Calculated properties

Formula; Symmetry; Case; lab value; Functional; Remark; Result
Pm2SeO6; P21/c; -; -; HSE06; 4f levels left out; calculated band gap 4.83 eV
Hf2CAs; P63/mmc; -; -; r²SCAN; -; "mean surface energy of the equilibrium shape 1.70 J/m²; share of the equilibrium shape on its main form of face 46 %; flatness of the equilibrium shape 1; elongation of the equilibrium shape 1.32; sphericity of the equilibrium shape 0.93; formation energy of a 5 nm particle -0.886 eV per atom"
SmAlGe2O7; P21/c; -; -; HSE06; 4f levels left out; calculated band gap 5.44 eV
Ti4CO; I41md; -; -; r²SCAN; -; volume 12.6 Å³ per atom
ordered Mg0.25Cd0.25Zn0.5Te; I-4; -; -; r²SCAN+rVV10; -; "binding energy of a hydrogen-like donor 21.0 meV; orbital radius of a hydrogen-like donor 35.9 Å; static permittivity that screens a point charge 9.5"
platinum monoboride (PtB); R-3m; (01-12) facet; -; r²SCAN; -; work function 5.21 eV
Y3MgO (111); Pm-3m; -; -; r²SCAN+rVV10; -; surface energy 1.27 J/m²
RuIn32As7P24; P1; -; -; r²SCAN+rVV10; the magnetic order is undecided; "largest atomic moment 0.93 μB; magnetisation 0.01 T; lead of parallel spins over the best other order 0.0 meV per magnetic atom"
RuSi15B8P8 (11-1); C2; -; -; r²SCAN; may be polar; surface energy 1.77 J/m²
Ti4NbN4 (001); I4/m; -; -; RPBE; on (001), O next to Ti, H to N and Ti; "barrier to splitting gaseous H2O in RPBE 0.32 eV; barrier to splitting adsorbed H2O in RPBE 0.62 eV; transition-state energy for splitting H2O in RPBE 0.32 eV"
triclinic zinc molybdate; -; point defect Co_{i}; -; r²SCAN, against HSE06's band edges; -; "defect's donor level, below the conduction-band bottom 1.37 eV; defect's acceptor level, above the valence-band top 4.75 eV; defect's deepest level, from the nearer band edge 1.58 eV"
lithium strontium orthosilicate (Li2SrSiO4); P3121; -; -; HSE06; -; calculated band gap 6.52 eV
Ta14Al28C35O; R3; non-spin-polarized; -; r²SCAN; -; "density 7.11 g/cm³; cohesive energy 6.51 eV/atom; states at Fermi level 0.109 per eV per atom"
Sr3Ga2O6; R-3; -; -; PBE0; -; "calculated least direct gap 5.19 eV; calculated band gap with spin-orbit coupling 5.18 eV; density 4.64 g/cm³; energy above competing phases 45 meV/atom"
CdIn4Sb4Se; R3m; -; -; r²SCAN+rVV10; -; energy of the cheapest swap of two unlike atoms 0.38 eV
Ti3SnO8; Immm; -; -; r²SCAN; -; "electron mass in the lightest direction 0.73 mₑ; electron mass in the heaviest direction 5.96 mₑ; electrons' distance to the next band at their edge 0.57 eV; electrons' least distance to the next band, among the states near their edge 0.15 eV; distance from the electrons' edge to the other spin's 0.00 eV; hole mass in the lightest direction 1.63 mₑ"
Na2NiO3; C2/m; -; -; r²SCAN; -; net moment 0.00 μB per atom
GaAsTe2; R-3m; -; -; r²SCAN+rVV10; -; calculated band gap 0.00 eV
Zr2MoSi2; P4/mbm; -; -; r²SCAN; -; bulk modulus 172 GPa
CsCu5S3 (012); Pmma; -; -; r²SCAN; -; surface energy 0.30 J/m²
Sc5Mo2; I4/mmm; -; -; PBEsol; -; energy of formation 0.03 eV per atom
Th5CSb3 (11-20); P63/mcm; -; -; r²SCAN; -; work function 3.65 eV
Sn5O6; P21/c; -; -; r²SCAN+rVV10; -; net moment 0.00 μB per atom
Cd4MnTe5; I-4; -; -; r²SCAN+rVV10; -; "density 5.59 g/cm³; energy above competing phases 7 meV/atom; cohesive energy 2.63 eV/atom"
CaMnO3; Pnma; -; bulk modulus = 195 GPa (orthorhombic perovskite, 300 K, synchrotron powder XRD in diamond anvil cell); r²SCAN+U; -; bulk modulus 194 GPa
BiScSe3; Pnma; -; -; r²SCANh; -; volume 27.2 Å³ per atom
Sc10Ga3Sb3; P-62m; -; -; r²SCAN+rVV10; -; volume 21.7 Å³ per atom
DyAgSe2; I41md; -; -; HSE06; without spin-orbit coupling; "complexity factor of the holes in HSE06 5.9; hole mass in HSE06, in the lightest direction 0.33 mₑ; hole mass in HSE06, in the heaviest direction 2.97 mₑ; least vertical distance from the holes' band to the next, near its edge, in HSE06 0.00 eV; assured complexity factor of the holes in HSE06 5.9; assured density-of-states mass of the holes in HSE06 1.54 mₑ"
PbUF6; Fm-3m; -; -; r²SCAN+rVV10; -; volume 24.7 Å³ per atom
ordered Cd0.8Zn0.2Te (210); I-4; -; -; r²SCAN; -; ionization potential 5.50 eV
ThMo2Ge2C (102); P4/mmm; -; -; r²SCAN+rVV10; -; work function 4.07 eV
NaLa2Rh3PdGe3 (001); P-4m2; -; -; r²SCAN; -; "adsorption energy of H by r2SCAN -0.66 eV; adsorption energy of S by r2SCAN -2.344 eV; adsorption energy of H less that of S by r2SCAN 1.68 eV"